- CrB-type NiB, -3.6% biaxial strain in the (100) plane: GGA-PBEsol resistivity at 300 K 9.0 μΩ cm [observed: unstrained NiB (Cmcm): resistivity 50 μΩ cm (295 K)]
- Pt4LuY3Sb4 in P-43m: LDA electron effective mass 0.06 m_e